First-principles data

W₂Re₁₀C₇ (P-6m2, hexagonal) by r²SCAN => enthalpy of formation -0.10 eV per atom
CaMg₇V₆O₁₄ (R-3, rhombohedral) by r²SCAN+U => enthalpy of formation -2.66 eV per atom
Ru₂WO₆ (P321, trigonal) by r²SCAN+U => enthalpy of formation -1.46 eV per atom
Sr₂La₂NiTa₂N₇ (Immm, orthorhombic) by PBEsol => enthalpy of formation -1.18 eV per atom
MgBeSe₂ (P2/m, monoclinic) by r²SCAN+rVV10 => enthalpy of formation -1.05 eV per atom
inverse perovskite Sc₃AlN by SCAN => enthalpy of formation -1.20 eV per atom
La2CoTiS5 (Pnnm) by r²SCAN+rVV10 => enthalpy of formation -1.90 eV per atom
Ta₂NbNiP₂S₂ (R3m, rhombohedral) by PBEsol => enthalpy of formation -0.90 eV per atom
Sc₂Zr₄O₈Se₂S (P-3m1, trigonal) by r²SCAN+rVV10 => enthalpy of formation -3.24 eV per atom
FeF₃ (C2, monoclinic) by r²SCAN+U => enthalpy of formation -2.56 eV per atom [measured: FeF3 (D0_12, R-3c): formation enthalpy = -1041.8 kJ/mol (298 K)]
Ge₂TaO₆ (Pc, monoclinic) by r²SCAN => enthalpy of formation -2.22 eV per atom
TiSnWO₇ (Cm, monoclinic) by r²SCAN+rVV10 => enthalpy of formation -2.39 eV per atom
Ba₃La₂Sb₄ (P2₁2₁2₁, orthorhombic) by r²SCAN => enthalpy of formation -1.39 eV per atom
SbC₂N₂F₅ (Cmcm, orthorhombic) by r²SCAN+rVV10 => enthalpy of formation -1.19 eV per atom
NiAs-type MnTe by r²SCAN+rVV10 => enthalpy of formation -0.56 eV per atom [measured: formation enthalpy = -111.3 kJ/mol (powder, 298 K, calorimetry)]
Zr₂PtSb₄ (Cmcm, orthorhombic) by r²SCAN+rVV10 => enthalpy of formation -0.65 eV per atom
Y2NiSnSe6 (Pnma) by r²SCAN => enthalpy of formation -1.23 eV per atom
Sr₂ZrO₄ (Pbca, orthorhombic) by r²SCAN => enthalpy of formation -3.40 eV per atom
Nb₂Rh₂B₃ (C2/c, monoclinic) by r²SCAN => enthalpy of formation -0.57 eV per atom
NaMnO2 (Pmmn) by r²SCAN+U => enthalpy of formation -2.05 eV per atom
Li4Mn3Sn2O9 (P63cm) by r²SCAN+U => enthalpy of formation -2.04 eV per atom
Lu2RuCd (Pm-3m) by r²SCAN => enthalpy of formation -0.44 eV per atom
Ir₂Sb₃O₄ (P2₁/c, monoclinic), non-spin-polarized by r²SCAN+rVV10 => enthalpy of formation -0.87 eV per atom
Bi₂InTe₃ (R-3m, rhombohedral) by r²SCAN+rVV10 => enthalpy of formation -0.29 eV per atom
WNiCu₂ (Pmm2, orthorhombic) by r²SCAN => enthalpy of formation 0.03 eV per atom
Al₂VO₄ (Imma, orthorhombic) by r²SCAN => enthalpy of formation -2.95 eV per atom
inverse spinel NiMn₂O₄ (P4₁22, tetragonal) by r²SCAN+U => enthalpy of formation -1.81 eV per atom
TaMnAl (Cmcm, orthorhombic) by r²SCAN => enthalpy of formation -0.31 eV per atom
Ru₃Ge₂ (P2₁/m, monoclinic) by r²SCAN => enthalpy of formation -0.14 eV per atom
Sr2Sc2O5 (P21/c) by r²SCAN+rVV10 => enthalpy of formation -3.54 eV per atom
FeAl₂ (Fddd, orthorhombic) by r²SCAN => enthalpy of formation -0.21 eV per atom [measured: FeAl2 (P-1): formation enthalpy = -81.59 kJ/mol (298 K)]
V2FeB2 (P4/mbm) by r²SCAN => enthalpy of formation -0.68 eV per atom